Simulation summary

r2SCAN+SOC predicts that a neutral Sn-on-Si antisite defect (SnSi) (site 4 of 5) in SnSi<sub>5</sub>C<sub>3</sub>Ge<sub>3</sub> (space group Pmm2) (supercell of 48 atoms) has a DOS within ~0.4 eV of E<sub>F</sub> of 0.081 states/eV per atom.

r2SCAN+rVV10 predicts that a neutral Au-on-Ga antisite (site 2 of 2) in Sc4AuGa3 (space group P4/mmm) (32-atom cell) has a DOS within ~0.4 eV of E<sub>F</sub> of 0.576 states/eV per atom.

r2SCAN+SOC gives In<sub>8</sub>Hf<sub>5</sub>Y (space group Cmmm) (near pair) a DOS within ~0.4 eV of E<sub>F</sub> of 0.609 states/eV per atom.

PBEsol gives the neutral Ca vacancy (VCa) in Ag<sub>2</sub>Ca (space group Imma) (supercell of 24 atoms) a DOS within ~0.4 eV of E<sub>F</sub> of 0.370 states/eV per atom.

PBEsol gives a neutral Cu-on-Zr antisite (next to 3 C) in Zr4CuC2 (space group Cmcm) (28-atom cell) a DOS within ~0.4 eV of E<sub>F</sub> of 0.650 states/eV per atom.

PBEsol gives the neutral In vacancy (VIn) in GaInNAs (space group Pmm2) (supercell of 32 atoms) a DOS within ~0.4 eV of E<sub>F</sub> of 0.109 states/eV per atom.

r2SCAN predicts that U3Al2Si3 (space group I4cm) has a DOS within ~0.4 eV of E<sub>F</sub> of 0.993 states/eV per atom, a spin polarization near the Fermi level of 66.58 % and a highest spin moment of any atom of 2.397 μ_B.

LDA gives the neutral Cu vacancy (VCu) in Cu<sub>3</sub>MnTe<sub>4</sub> (space group P-43m) (supercell of 32 atoms) a DOS within ~0.4 eV of E<sub>F</sub> of 0.525 states/eV per atom, a spin polarization near the Fermi level of 42.49 %, a total magnetic moment per cell of 7.363 μ_B and a highest spin moment of any atom of 2.701 μ_B.

HISS gives Al substituting for Zn in BaZnIn3 (space group I4mm) (1 in 5) a DOS within ~0.4 eV of E<sub>F</sub> of 0.252 states/eV per atom.

PBEsol predicts that Ir<sub>2</sub>Ta<sub>2</sub>La (space group I4/mmm) has a DOS within ~0.4 eV of E<sub>F</sub> of 0.615 states/eV per atom.

r2SCAN+SOC predicts that a Ge atom occupying a Cu lattice site (GeCu) in copper(II) oxide (space group P4<sub>2</sub>/mmc) (1 out of 16) has a DOS within ~0.4 eV of E<sub>F</sub> of 0.577 states/eV per atom.

GAM predicts that Zr on a lattice site (ZrW) (12-fold site) in tungsten (space group Pm-3n) (1 out of 32) has a DOS within ~0.4 eV of E<sub>F</sub> of 0.468 states/eV per atom.

r2SCAN+D3(BJ)-ATM gives neutral C in an interstitial position (C<sub>i</sub>) in Cu<sub>2</sub>TiGe (space group P4/mmm) (supercell of 32 atoms) a DOS within ~0.4 eV of E<sub>F</sub> of 0.457 states/eV per atom.

rev-vdW-DF2 predicts that neutral N in an interstitial position (N<sub>i</sub>) in Nb<sub>5</sub>B<sub>2</sub>As (space group Fmmm) (supercell of 32 atoms) has a DOS within ~0.4 eV of E<sub>F</sub> of 0.350 states/eV per atom.

Experimentally, MnAlGe (P4/nmm) has an ordered moment of 1.4 μB (powder, for Mn, neutron diffraction). rSCAN predicts that Cu2Sb-type manganese aluminum germanide has a DOS within ~0.4 eV of E<sub>F</sub> of 0.351 states/eV per atom, a spin polarization near the Fermi level of 30.37 % and a highest spin moment of any atom of 2.589 μ_B.

r2SCAN+rVV10 gives a neutral Zr-on-Ni antisite defect (ZrNi) (7-fold site) in Ni<sub>3</sub>ZrGe<sub>2</sub> (space group P6<sub>3</sub>/mmc) (supercell of 36 atoms) a DOS within ~0.4 eV of E<sub>F</sub> of 0.541 states/eV per atom.